Calculated properties

At the PBE+U level, Ni4O5 (C2/m) shows a volume of 10 Å^3/atom.
At the r2SCAN meta-GGA level, YNi2Ge2 (I4/mmm) shows a volume of 16 Å^3/atom.
At the r²SCAN+U level, CoFeCrO4 (Imma) shows a volume of 10 Å^3/atom.
At the r²SCAN+rVV10 level, pyrite-type OsTe2 shows a volume of 22 Å^3/atom. In experiments on it, the volume is 21.81 Å³/atom (diffraction).
According to r2SCAN meta-GGA, Ba2Mn2As2O (P-4m2) has a volume of 24 Å^3/atom.
According to r2SCAN meta-GGA, SrMn3O6 (R3) has a volume of 13 Å^3/atom.
According to HSE06 hybrid DFT, CaVHO2 (I4/mcm) has a volume of 11 Å^3/atom.
According to r2SCAN meta-GGA, NaScSnS4 (P4122) has a volume of 23 Å^3/atom.
According to GGA-PBE, LiScPtSn (F-43m) has a volume of 17 Å^3/atom.
According to r2SCAN meta-GGA, KSiO(BO3) (P321) has a volume of 15 Å^3/atom.
At the r²SCAN+rVV10 level, K2Ra2V3F12 (R-3m) shows a volume of 15 Å^3/atom.
At the r2SCAN meta-GGA level, Be2Al3B4 (P-3m1) shows a volume of 9 Å^3/atom.